LiSiVO5 (P2_1/m, No. 11) | PBE+U | largest spin moment on one atom 0.000 μB
tausonite (SrTiO3), +1% isotropic strain within the (001) plane | DFT-PBE | calculated band gap 1.8 eV; vs lab value: unstrained SrTiO3 (Pm-3m): band gap 3.2 eV (298 K)
Hg4S2SeTe (P3m1, No. 156), P3m1-ordered, unlike-pair fraction 10% | PET-OMat-S+D3(BJ) (machine-learned potential) | energy relative to the P3m1 order with 20% unlike pairs -0.391 meV/atom
MgCr2O4 (I4_1/amd, No. 141), +1% isotropic strain within the (001) plane | DFT-r2SCAN | volume 10 Å³/atom; vs lab value: unstrained MgCr2O4 (I41/amd): volume 10.31 Å³/atom (diffraction)